DFT results

Task: estimate the DFT-HSE06 result for tetragonal ZrPt<sub>5</sub>Cu<sub>2</sub> in No. 139.
Answer: stiffness matrix element C33 239.7 GPa, stiffness matrix element C44 123.7 GPa, Poisson's ratio (Hill) 0.340, polycrystalline P-wave velocity 4.351 km/s, transverse acoustic velocity v<sub>T</sub> in polycrystalline form 2.145 km/s and Debye temperature Θ<sub>D</sub> from the average sound velocity 291.6 K

Q: What does DFT-r2SCAN give for rhombohedral Nb<sub>4</sub>W<sub>2</sub>AgCu in No. 166?
A: The stiffness matrix element C33 is 282.4 GPa, the stiffness matrix element C44 is 40.49 GPa, the Poisson's ratio (Hill) is 0.393, the polycrystalline P-wave velocity is 4.816 km/s, the transverse acoustic velocity v<sub>T</sub> in polycrystalline form is 2.022 km/s and the Debye temperature Θ<sub>D</sub> from the average sound velocity is 266.0 K.

Q: What does DFT-PBEsol give for trigonal Hf<sub>5</sub>Mo<sub>4</sub> in No. 164?
A: The stiffness matrix element C33 is 243.3 GPa, the stiffness matrix element C44 is 49.83 GPa, the Poisson's ratio (Hill) is 0.345, the polycrystalline P-wave velocity is 4.184 km/s, the transverse acoustic velocity v<sub>T</sub> in polycrystalline form is 2.035 km/s and the Debye temperature Θ<sub>D</sub> from the average sound velocity is 258.6 K.

Q: What does BLYP give for tetragonal Ca<sub>3</sub>AsBrCl<sub>2</sub> in No. 123?
A: The stiffness matrix element C33 is 80.06 GPa, the stiffness matrix element C44 is 19.47 GPa, the Poisson's ratio (Hill) is 0.226, the polycrystalline P-wave velocity is 4.875 km/s, the transverse acoustic velocity v<sub>T</sub> in polycrystalline form is 2.900 km/s and the Debye temperature Θ<sub>D</sub> from the average sound velocity is 308.2 K.

Task: estimate the DFT-r2SCAN result for rhombohedral YGaCO in No. 166 (lattice parameters set to YAlCO values).
Answer: stiffness matrix element C33 279.4 GPa, stiffness matrix element C44 97.65 GPa, Poisson's ratio (Hill) 0.249, polycrystalline P-wave velocity 7.371 km/s, transverse acoustic velocity v<sub>T</sub> in polycrystalline form 4.261 km/s and Debye temperature Θ<sub>D</sub> from the average sound velocity 593.6 K

Task: estimate the DFT-HSE06 result for trigonal LaBiCu<sub>2</sub>O<sub>4</sub> in No. 164 (lattice parameters set to LaYCu<sub>2</sub>O<sub>4</sub> values).
Answer: stiffness matrix element C33 238.6 GPa, stiffness matrix element C44 4.25 GPa and Poisson's ratio (Hill) 0.432

Q: What does DFT-r2SCAN give for tetragonal BaMgAu in No. 129?
A: The stiffness matrix element C33 is 11.14 GPa, the stiffness matrix element C44 is 13.61 GPa, the Poisson's ratio (Hill) is 0.269, the polycrystalline P-wave velocity is 2.145 km/s, the transverse acoustic velocity v<sub>T</sub> in polycrystalline form is 1.206 km/s and the Debye temperature Θ<sub>D</sub> from the average sound velocity is 127.8 K.

Task: estimate the DFT-HSE06 result for MgB2GeN4 in I-42m.
Answer: stiffness matrix element C33 496.4 GPa, stiffness matrix element C44 185.2 GPa, Poisson's ratio (Hill) 0.247, polycrystalline P-wave velocity 10.47 km/s, transverse acoustic velocity v<sub>T</sub> in polycrystalline form 6.068 km/s and Debye temperature Θ<sub>D</sub> from the average sound velocity 986.6 K

Q: What does optB86b-vdW give for CO2 in P42/mnm?
A: The stiffness matrix element C33 is 14.42 GPa, the stiffness matrix element C44 is 8.55 GPa and the Poisson's ratio (Hill) is 0.315.
When CO2 (Pa-3) is measured, the Poisson's ratio is 0.26 (80 K).

Task: estimate the DFT-PBEsol result for rhombohedral Sc<sub>4</sub>PdAu<sub>2</sub>Ga in No. 166.
Answer: stiffness matrix element C33 188.6 GPa, stiffness matrix element C44 35.68 GPa, Poisson's ratio (Hill) 0.342, polycrystalline P-wave velocity 4.385 km/s, transverse acoustic velocity v<sub>T</sub> in polycrystalline form 2.149 km/s and Debye temperature Θ<sub>D</sub> from the average sound velocity 272.0 K

Task: estimate the optB88-vdW result for 4H-Si in P63/mmc.
Answer: stiffness matrix element C33 202.3 GPa, stiffness matrix element C44 55.92 GPa, Poisson's ratio (Hill) 0.199, empirical Vickers hardness estimate 9.963 GPa, polycrystalline P-wave velocity 8.755 km/s and transverse acoustic velocity v<sub>T</sub> in polycrystalline form 5.367 km/s
Experiment gives Si (Fd-3m) a microindentation hardness of 1150 kgf/mm², a longitudinal speed of sound of 9101 m/s and a transverse speed of sound of 5.34 km/s. Experiment gives Si (phase not stated) a Poisson's ratio of 0.22 (single crystal, listed for {111} silicon).

Task: estimate the DFT-HSE06 result for tetragonal Mg<sub>3</sub>CdN<sub>2</sub>O in No. 123.
Answer: stiffness matrix element C33 325.8 GPa, stiffness matrix element C44 34.34 GPa, Poisson's ratio (Hill) 0.288, polycrystalline P-wave velocity 6.700 km/s, transverse acoustic velocity v<sub>T</sub> in polycrystalline form 3.655 km/s and Debye temperature Θ<sub>D</sub> from the average sound velocity 532.8 K

Task: estimate the DFT-HSE06 result for tetragonal B<sub>2</sub>PSb in No. 122.
Answer: stiffness matrix element C33 268.9 GPa, stiffness matrix element C44 152.9 GPa, Poisson's ratio (Hill) 0.148, empirical Vickers hardness estimate 19.50 GPa, polycrystalline P-wave velocity 7.862 km/s and transverse acoustic velocity v<sub>T</sub> in polycrystalline form 5.054 km/s

Task: estimate the DFT-HSE06 result for hexagonal KZnP in No. 187 (lattice parameters set to RbZnP values).
Answer: stiffness matrix element C33 42.45 GPa, stiffness matrix element C44 8.87 GPa, Poisson's ratio (Hill) 0.218, polycrystalline P-wave velocity 4.542 km/s, transverse acoustic velocity v<sub>T</sub> in polycrystalline form 2.727 km/s and Debye temperature Θ<sub>D</sub> from the average sound velocity 300.8 K

Task: estimate the N12 result for rhombohedral ZnInPTe in No. 160 (lattice parameters set to ZnInPSe values).
Answer: stiffness matrix element C33 141.6 GPa, stiffness matrix element C44 22.95 GPa, Poisson's ratio (Hill) 0.361, polycrystalline P-wave velocity 4.686 km/s, transverse acoustic velocity v<sub>T</sub> in polycrystalline form 2.187 km/s and Debye temperature Θ<sub>D</sub> from the average sound velocity 254.4 K

Q: What does DFT-r2SCAN give for NbSbO5 in P4/nmm?
A: The stiffness matrix element C33 is 124.4 GPa, the stiffness matrix element C44 is 41.42 GPa, the Poisson's ratio (Hill) is 0.314, the polycrystalline P-wave velocity is 5.655 km/s, the transverse acoustic velocity v<sub>T</sub> in polycrystalline form is 2.943 km/s and the Debye temperature Θ<sub>D</sub> from the average sound velocity is 405.0 K.

Task: estimate the HISS result for KHCl2 in R-3m (on the lattice of KHBr2).
Answer: stiffness matrix element C33 14.98 GPa, stiffness matrix element C44 2.24 GPa, Poisson's ratio (Hill) 0.197, polycrystalline P-wave velocity 2.448 km/s, transverse acoustic velocity v<sub>T</sub> in polycrystalline form 1.504 km/s and Debye temperature Θ<sub>D</sub> from the average sound velocity 148.5 K

Task: estimate the DFT-HSE06 result for tetragonal Sc<sub>5</sub>PdGa<sub>4</sub> in No. 123.
Answer: stiffness matrix element C33 108.7 GPa, stiffness matrix element C44 67.71 GPa, Poisson's ratio (Hill) 0.310, polycrystalline P-wave velocity 5.023 km/s, transverse acoustic velocity v<sub>T</sub> in polycrystalline form 2.636 km/s and Debye temperature Θ<sub>D</sub> from the average sound velocity 330.9 K

Task: estimate the DFT-r2SCAN result for Ni5Sn2 in P4/mmm.
Answer: stiffness matrix element C33 203.1 GPa, stiffness matrix element C44 85.34 GPa, Poisson's ratio (Hill) 0.344, polycrystalline P-wave velocity 5.033 km/s, transverse acoustic velocity v<sub>T</sub> in polycrystalline form 2.452 km/s and Debye temperature Θ<sub>D</sub> from the average sound velocity 340.9 K

Q: What does DFT-r2SCAN give for hexagonal Sn in No. 194?
A: The stiffness matrix element C33 is 90.12 GPa, the stiffness matrix element C44 is 21.65 GPa, the Poisson's ratio (Hill) is 0.254, the empirical Vickers hardness estimate is 3.857 GPa, the polycrystalline P-wave velocity is 3.726 km/s and the transverse acoustic velocity v<sub>T</sub> in polycrystalline form is 2.140 km/s.
Experimentally, Sn (I41/amd) has a longitudinal speed of sound of 3.32 km/s (polycrystal, 295 K) and a transverse speed of sound of 1.67 km/s (293 K, isotropic solid). Experimentally, Sn (beta (white tin), I41/amd) has a Poisson's ratio of 0.33. Experimentally, Sn (body-centred tetragonal, I41/amd) has a Knoop hardness of 7 kgf/mm².

Q: What does rev-vdW-DF2 give for trigonal LaHBrI in No. 164 (lattice parameters set to YHBrI values)?
A: The stiffness matrix element C33 is 57.09 GPa, the stiffness matrix element C44 is 11.16 GPa and the Poisson's ratio (Hill) is 0.295.

Q: What does DFT-r2SCAN give for hexagonal Hf<sub>6</sub>SnBi<sub>2</sub> in No. 189?
A: The stiffness matrix element C33 is 161.3 GPa, the stiffness matrix element C44 is 46.09 GPa, the Poisson's ratio (Hill) is 0.351, the polycrystalline P-wave velocity is 3.588 km/s, the transverse acoustic velocity v<sub>T</sub> in polycrystalline form is 1.718 km/s and the Debye temperature Θ<sub>D</sub> from the average sound velocity is 202.9 K.

Q: What does DFT-PBEsol give for hexagonal PdCu<sub>5</sub> in No. 189?
A: The stiffness matrix element C33 is 286.2 GPa, the stiffness matrix element C44 is 44.75 GPa, the Poisson's ratio (Hill) is 0.364, the polycrystalline P-wave velocity is 4.962 km/s, the transverse acoustic velocity v<sub>T</sub> in polycrystalline form is 2.295 km/s and the Debye temperature Θ<sub>D</sub> from the average sound velocity is 336.7 K.

Q: What does DFT-PBEsol give for tetragonal Hf<sub>2</sub>MnCdC in No. 123?
A: The stiffness matrix element C33 is 381.8 GPa, the stiffness matrix element C44 is 89.27 GPa, the highest phonon frequency at q = 0 for the cell used in the calculation is 822.5 cm⁻¹, the Poisson's ratio (Hill) is 0.286, the polycrystalline P-wave velocity is 5.070 km/s and the transverse acoustic velocity v<sub>T</sub> in polycrystalline form is 2.776 km/s.

Q: What does DFT (LDA) give for tetragonal AgAl<sub>2</sub>S<sub>4</sub> in No. 111?
A: The stiffness matrix element C33 is 68.40 GPa, the stiffness matrix element C44 is 18.19 GPa and the Poisson's ratio (Hill) is 0.347.

Q: What does DFT-PBEsol give for tetragonal PtAu<sub>8</sub> in No. 139?
A: The stiffness matrix element C33 is 208.7 GPa, the stiffness matrix element C44 is 42.22 GPa, the Poisson's ratio (Hill) is 0.426, the polycrystalline P-wave velocity is 3.390 km/s, the transverse acoustic velocity v<sub>T</sub> in polycrystalline form is 1.215 km/s and the Debye temperature Θ<sub>D</sub> from the average sound velocity is 160.6 K.

Q: What does DFT (LDA) give for rhombohedral ordered GeS<sub>0.5</sub>Se<sub>0.5</sub> in No. 160?
A: The stiffness matrix element C33 is 57.12 GPa, the stiffness matrix element C44 is 19.32 GPa and the Poisson's ratio (Hill) is 0.310.

Q: What does DFT-PBEsol give for CuAl3P2S2 in P-4m2 (on the lattice of CuAl3P2Se2)?
A: The stiffness matrix element C33 is 94.39 GPa, the stiffness matrix element C44 is 48.33 GPa, the Poisson's ratio (Hill) is 0.234, the polycrystalline P-wave velocity is 6.461 km/s, the transverse acoustic velocity v<sub>T</sub> in polycrystalline form is 3.807 km/s and the Debye temperature Θ<sub>D</sub> from the average sound velocity is 456.0 K.

Q: What does DFT-r2SCAN give for rhombohedral BaPdCuGa in No. 160?
A: The stiffness matrix element C33 is 86.42 GPa, the stiffness matrix element C44 is 10.04 GPa, the Poisson's ratio (Hill) is 0.340, the polycrystalline P-wave velocity is 3.547 km/s, the transverse acoustic velocity v<sub>T</sub> in polycrystalline form is 1.746 km/s and the Debye temperature Θ<sub>D</sub> from the average sound velocity is 204.2 K.

Task: estimate the DFT-PBEsol result for hexagonal Lu<sub>2</sub>AsTe in No. 194 (lattice parameters set to Sc<sub>2</sub>AsTe values).
Answer: stiffness matrix element C33 182.4 GPa, stiffness matrix element C44 106.6 GPa, Poisson's ratio (Hill) 0.273, polycrystalline P-wave velocity 4.392 km/s, transverse acoustic velocity v<sub>T</sub> in polycrystalline form 2.456 km/s and Debye temperature Θ<sub>D</sub> from the average sound velocity 290.5 K

Q: What does rev-vdW-DF2 give for La2PbI2 in R-3m?
A: The stiffness matrix element C33 is 25.85 GPa, the stiffness matrix element C44 is 9.39 GPa and the Poisson's ratio (Hill) is 0.269.

Q: What does DFT-PBEsol give for rhombohedral RbYBiH in No. 160?
A: The stiffness matrix element C33 is 25.71 GPa, the stiffness matrix element C44 is 6.16 GPa, the Poisson's ratio (Hill) is 0.340, the polycrystalline P-wave velocity is 2.356 km/s, the transverse acoustic velocity v<sub>T</sub> in polycrystalline form is 1.161 km/s and the Debye temperature Θ<sub>D</sub> from the average sound velocity is 117.5 K.